First-principles data

indium monosulfide (No. 58), shear strain of +3% between the [010] and [001] directions; BLYP; hole mass (harmonic mean over directions): 0.563 m_e
Cd₃HgSTe₃ (No. 160); r²SCAN; formation energy: -0.49 eV per atom
cubic BaFeO₃ (No. 221), +2.4% [111] uniaxial strain; PBEsol; magnetic moment: 0.70 μB per atom; vs experiment: unstrained BaFeO3 (cubic perovskite, Pm-3m): saturation moment per atom 0.7 μB (powder, in a saturating field, magnetisation)
Co₂F₅K (No. 74); PBE+U; formation energy: -2.47 eV per atom
K3Tl2Br5 (I4/mmm); HSE06; calculated smallest direct gap: 3.457 eV
Al₂B₂InPSb₄ (No. 44), at the lattice parameters of InAl₂B₂Sb₄As; PBEsol; hole mass (harmonic mean over directions): 0.157 m_e
Cd₂CoV (No. 123); PBEsol; density of states within about 0.4 eV of the Fermi level: 1.089 states/eV per atom; spin polarisation near the Fermi level: -32.44 %; largest spin moment on one atom: 1.951 μB
Hf3FeIr2 (P4/mmm); PBEsol; volume: 16.4 Å³ per atom
STaTe₃Zr (No. 156), -1.5% equibiaxial strain in (0001); r²SCAN+D3(BJ); volume: 26.1 Å³ per atom
Al₃CuP₂Te₂ (No. 115); PBEsol+U+SOC; hole mass (harmonic mean over directions): 0.291 m_e; shear modulus (Hill average): 32.07 GPa; Young's modulus (Hill average): 83.39 GPa; elastic constant C11: 122.1 GPa; elastic constant C12: 33.82 GPa
K₂PdTe₂ (No. 36); HSE06; onset of strong absorption (10 per μm): 2.151 eV; refractive index at 589 nm: 3.675; refractive index at 193 nm: 1.609; extinction coefficient at 193 nm: 1.341
titanium monoxide (No. 216); HSE06; calculated band gap: 0.00 eV
Nb₂PdS₆ (No. 12), +2% uniaxial deformation along [010], cell otherwise fixed; rev-vdW-DF2; density of states within about 0.2 eV of the Fermi level: 0.145 states/eV per atom
F₆MgMn (No. 225), all spins aligned parallel; HSE12; largest spin moment on one atom: 2.520 μB
α-titanium (No. 194); optB88-vdW (remark: without LO-TO splitting); highest zone-center phonon: 193 cm⁻¹
Fe3Co2 (P-3m1); PBEsol; magnetic moment: 2.27 μB per atom
ReSSe₃Sn (No. 6); optB88-vdW; density of states within about 0.2 eV of the Fermi level: 0.592 states/eV per atom; spin polarisation near the Fermi level: 30.32 %; largest spin moment on one atom: 0.849 μB
PdRu₃V₈ (No. 123); BLYP (remark: doubtful: it includes the strain energy of another functional's geometry); formation energy: -0.20 eV per atom
C2N2 (Pbca); HSE06+D3; lattice constant a: 6.135 Å; lattice constant b: 7.167 Å; lattice constant c: 6.337 Å; density: 1.240 g/cm³; mean distance to the nearest neighbour: 1.153 Å; shortest distance from N to its first shell of neighbours: 1.153 Å
C₂CdPbZr₄ (No. 187); PET-MAD-S 1.6 (machine-learned potential); formation energy: -0.74 eV per atom
potassium hexafluoroantimonate (No. 225), +1.5% uniaxial deformation along [001], cell otherwise fixed; r²SCAN; electron effective mass: 1.08 electron masses
Al₂Cd₂F₂GeO₈Si (No. 5); PBEsol+D3(BJ); calculated band gap: 2.58 eV
Ca₃PSb₂ (No. 189); SCAN (remark: doubtful: it includes the strain energy of another functional's geometry); formation energy: -1.07 eV per atom
copper molybdate-III; PBEsol; magnetic moment: 0.00 μB per atom
C₄CrSiTi₂ (No. 156), at the lattice parameters of Ti₂SiMoC₄; TPSS (remark: doubtful: the run may have ended in a false, metastable or unconverged electronic or spin state); magnetic moment: 0.00 μB per atom
Ge₃Si₅ (No. 42); vdW-DF3-opt1 (remark: doubtful: it includes the strain energy of another functional's geometry); formation energy: 0.01 eV per atom
In6N4PAs (P3m1); MACE-MPA-0 (machine-learned potential); formation energy: 0.07 eV per atom
LaNiO₂ (No. 166); MGGAC; mean Fermi velocity: 0.691 10⁵ m/s; largest spin moment on one atom: 0.894 μB
BaBiO3 (Pm-3m), at 6 GPa; r²SCAN; lattice constant a: 4.310 Å; density: 8.177 g/cm³; mean distance to the nearest neighbour: 2.334 Å; shortest distance from O to its first shell of neighbours: 2.155 Å; longest distance from O to its first shell of neighbours: 2.155 Å; change in volume: -4.354 %; vs experiment: BaBiO3 (orthorhombic) at ambient pressure: density 7.88 g/cm³
copper thiochromite (No. 10); LDA; density of states within about 0.2 eV of the Fermi level: 0.557 states/eV per atom; largest spin moment on one atom: 2.342 μB
Ir₃Nb₄Pt (No. 10), at 7.5 gigapascals; SG4; density of states within about 0.2 eV of the Fermi level: 0.776 states/eV per atom
L12 Co₃Ta (No. 221), +3% [111] uniaxial strain; HSE06; calculated band gap: 0.00 eV